First-principles data

| crystal | space group | case | observed | method | result |
|---|---|---|---|---|---|
| Co2FeTiS4 | Cm | - | - | r2SCAN | volume 20 Å^3/atom |
| LuBiO3 | R3c | - | - | r2SCAN | optical dielectric constant calculated with r2SCAN 5.16 |
| UNCl | R-3m | - | - | r2SCAN+rVV10 | bulk modulus B0 51 GPa |
| Ti3Sn | Cmcm | no spin | - | PBE | shear modulus 52 GPa; modulus of elasticity 135 GPa |
| Ti2FeNi2Sn2 | I-42d | - | - | PBE | ρ_calc 7.59 g/cm3; E_compound − E_competing phases 78 meV atom⁻¹; cohesive energy (E_coh) 4.86 eV per atom; density of states at the Fermi level 0.45 per eV per atom |
| K4Te2(CO3) | P-3m1 | - | - | r2SCAN | E_compound − E_competing phases 11 meV atom⁻¹ |
| CsCuHgS2 | Cm | - | - | r2SCAN | volume 26 Å^3/atom |
| KCuTe | P6_3/mmc | - | - | PBE | formation energy -0.6 eV per atom |
| NiO(OH) | Cm | - | - | r2SCAN+U+rVV10 | highest magnetic moment on any atom 1.00 μ_B; spontaneous magnetization 0.36 T; energy gain of the FM state over the most stable alternative spin configuration 3 meV per magnetic atom |
| HgTe | I-43d | - | HgTe (F-43m): volume 33.85 Å³/atom (diffraction) | r2SCAN | volume 34 Å^3/atom |
| PdPtBr4 | P4_1 | - | - | HSE06+D3 | formation energy -0.4 eV per atom |
| beta-LiVO(PO4) | - | - | - | r2SCAN+U | Vox vs. Li 3.89 V; lower limit of the electrochemical stability window vs. Li 2.90 V; Li capacity of the first oxidation step 159 mAh/g; gravimetric lithium storage capacity in the initial reduction step 127 mAh/g |
| LiTl2FeCl6 | P4/mbm | transition: Néel | - | r2SCAN linear response, mean field | molecular-field Néel point from a linear-response calculation 510 K |
| Y2Be2O5 | Cc | - | - | r2SCAN | net magnetization 0.0 μB/atom |
| PdICl | R-3 | - | - | HSE06 | computed bandgap energy 1.7 eV |
| MnHfO4 | P2/c | - | - | r2SCAN+U | net magnetization 0.0 μB/atom |
| CaYO(BO3) | Pnma | - | - | r2SCAN | net magnetization 0.0 μB/atom |
| Ra2SrMoO6 | I4/m | compare: mixture | - | PBE against the same mixture | ΔE_PBE vs. competing-phase mixture -47 meV atom⁻¹ |
| PbHgF6 | R-3 | - | - | PBE | ρ_calc 5.98 g/cm3; E_compound − E_competing phases -48 meV atom⁻¹; cohesive energy (E_coh) 2.97 eV per atom |
| Na2Mn3F12 | R3 | - | - | r2SCAN+U | formation energy -2.7 eV per atom |
| CuCoO2 delafossite(11-20) surface | - | against: water | - | r2SCAN | semilocal ionisation potential IP = E_vac − EV 5.06 eV; semilocal electron affinity χ = E_vac − EC 4.01 eV |
| NiCoTe2 | P-3m1 | - | - | r2SCAN | bulk modulus B0 68 GPa |
| Ni3Al6Si | R-3m | - | - | r2SCAN | ρ_calc 4.33 g/cm3; E_compound − E_competing phases 32 meV atom⁻¹; cohesive energy (E_coh) 4.47 eV per atom; density of states at the Fermi level 0.21 per eV per atom |
| Ca2Re2Si2B | I4/mmm | - | - | r2SCAN | ρ_calc 6.68 g/cm3; cohesive energy (E_coh) 5.35 eV per atom; density of states at the Fermi level 0.45 per eV per atom |